First-principles data

At the PET-MAD-S 1.6+D3(BJ) (machine-learned potential) level, BiScN2 (C2/m) shows an average volume per atom of 14 Å3/atom.
At the LDA level, B2 TiRu (Pm-3m) (uniaxial [001] strain of +3%, laterally clamped) (remark: without LO-TO splitting) shows a highest-frequency Γ mode without LO–TO splitting of 218 cm⁻¹.
According to PBE, CaHfTa2O8 (P2) has a hole eff. mass (directional harmonic avg.) of 2.422 m_0.
At the PBE level, MgTe3 (P-421m) shows a hole eff. mass (directional harmonic avg.) of 0.358 m_0, a G_Hill of 8.10 GPa, a modulus of elasticity (Hill average) of 20.70 GPa, an elastic constant C11 of 57.60 GPa and an elastic constant C12 of 27.06 GPa.
At the PW91 level, yuanjiangite (AuSn) shows a DOS near EF (about ±0.2 eV) of 0.335 states/eV per atom and a Fermi-surface average of vF of 11.29 10⁵ m/s.
According to PET-OMat-S (machine-learned potential), Al2In2BiAs2Sb (Pmm2) (-3% uniaxial strain along [010]) has an E_strained − E_unstrained of 5.354 meV per atom and a σ_uniaxial (tensile > 0) of -1.822 GPa.
At the LDA level, MnFePdNi5 (P4/mmm) (ε_biax = -1.5% in the (001) plane) shows a DOS near EF (about ±0.2 eV) of 0.858 states/eV per atom, a DOS spin polarization near EF of -24.46 % and a maximum local spin moment of 2.944 Bohr magnetons.
At the PBE+D3(BJ) level, VPt3Te8 (P2/m) shows a ⟨d⟩ from the Te site to its 3 NNs of 2.706 Å.
According to r2SCAN, a sheet of W2SSe3 (-0.8% uniaxial strain in its plane, at right angles to a shortest lattice vector) (remark: doubtful) has an E_vac − E_CBM of 3.9 eV.
According to r2SCAN, Ca2ZnN2 (I4/mmm) has an average volume per atom of 16 Å3/atom. In the lab, it shows a volume of 16.26 Å³/atom (diffraction).
At the PBEsol level, ZrMnCu2 (P4mm) shows an average volume per atom of 15 Å3/atom.
At the SevenNet-0 (machine-learned potential) level, PdFeZn2 (P4/mmm) (remark: doubtful: it relaxed to a cell whose proportions differ from the given one's by over 8%) shows a bulk modulus B0 of 130 GPa.
At the PBEsol level, NbRh3 (Pm-3m) (lattice parameters set to HfRh3 values) shows an average distance from each atom to its closest neighbor of 2.750 Å and a ⟨d⟩ from the Nb site to its 12 NNs of 2.750 Å.
According to PBE, SnZn3Te4 (P4/mmm) has a DOS near EF (about ±0.2 eV) of 0.323 states/eV per atom.
According to SevenNet-0 (machine-learned potential), Ta3V7Ge6 (P-62m) has a lowest q = 0 optical phonon frequency ν_opt (minus sign if imaginary) of 63.31 cm⁻¹.
At the PBE level, B2CoNi (P4/mmm) shows a formation energy of 0.0 eV atom⁻¹.
At the BLYP+D3(BJ) level, Mg2CdZnSe4 (P3m1) shows an elastic constant C13 of 38.12 GPa, an elastic constant C33 of 91.76 GPa, an elastic constant C44 of 12.34 GPa, a νH of 0.369, a polycrystalline longitudinal elastic wave velocity vl of 4.134 km/s and a transverse wave speed cT in a polycrystalline solid of 1.886 km/s.
According to PET-MAD-S 1.6 (machine-learned potential), TaWSi4 (Cmmm) (-1.5% uniaxial strain along [001]) has a lowest q = 0 optical phonon frequency ν_opt (minus sign if imaginary) of 165.2 cm⁻¹.
According to SevenNet-l3i5 (machine-learned potential), Co3PtSi4 (R3) (remark: without LO-TO splitting) has a highest-frequency Γ mode without LO–TO splitting of 388 cm⁻¹.
At the PBEsol level, La2CoNbS6 (P4/mmm) shows a DOS near EF (about ±0.2 eV) of 0.632 states/eV per atom and a DOS spin polarization near EF of 16.48 %.
At the LDA level, SiGe (P3m1) shows an a of 3.901 Å, a unit cell dimension c of 19.07 Å, a crystallographic density Dx of 3.992 g/cm³, an average distance from each atom to its closest neighbor of 2.377 Å and a shortest interatomic distance involving Si of 2.344 Å.
According to vdW-DF, AuCuHg2Si2 (F222) has a formation energy of 0.3 eV atom⁻¹.
At the PBEsol level, NiSn (Pnma) (under uniaxial strain of -2.25% in the [001] direction) shows an a of 5.932 Å, a length of lattice vector b of 3.831 Å, a unit cell dimension c of 5.656 Å, a crystallographic density Dx of 9.169 g/cm³, an average distance from each atom to its closest neighbor of 2.533 Å and a shortest Sn nearest-neighbour distance of 2.533 Å.
According to PBEsol, Pb5Si6 (C2/c) (at 6 GPa) has a DOS near EF (about ±0.4 eV) of 0.429 states/eV per atom.
At the PBEsol level, WMoO6 (P4mm) shows an average volume per atom of 14 Å3/atom.
At the PET-OMAD-S (machine-learned potential) level, ScTaZnAs (Pmmn) shows an average volume per atom of 18 Å3/atom.
According to EAM (force field), Pd3Fe (Pm-3m) (lattice parameters set to Ni3Fe values) has a G_Hill of 97.71 GPa, a modulus of elasticity (Hill average) of 275.2 GPa, an elastic constant C11 of 548.0 GPa, an elastic constant C12 of 477.2 GPa, an elastic constant C44 of 187.1 GPa and a νH of 0.408.
According to PBEsol, Co (Fm-3m) (spins alternating (001) planes) has an average volume per atom of 10 Å3/atom. As measured, Co (Fm-3m) has a volume of 11.13 Å³/atom (diffraction).
At the HSEsol level, an atomically thin sheet of BiSbSeTe2 (biaxial in-plane strain ε = +1%) shows a computed direct gap Eg,dir of 1.388 eV.
According to PBE, CdS (P63mc) (+3.6% shear strain between [11-20] and [1-100]) has a hole eff. mass (directional harmonic avg.) of 0.319 m_0, an E_strained − E_unstrained of 1.776 meV per atom and a tangential stress of 0.593 GPa. Measurements on unstrained CdS (wurtzite, zincblende) find a hole mass of 0.8 m_e (300 K).
According to PBEsol, LaAlO3 (P3m1) has a formation energy of -2.8 eV atom⁻¹. In the lab, LaAlO3 (perovskite, R-3c) shows a formation enthalpy of -1801.6 kJ/mol (298 K).
According to PBEsol, Sc2Ti2O7 (C2/m) (under uniaxial strain of -0.75% in the [100] direction) (remark: doubtful) has a hole eff. mass (directional harmonic avg.) of 1.291 m_0.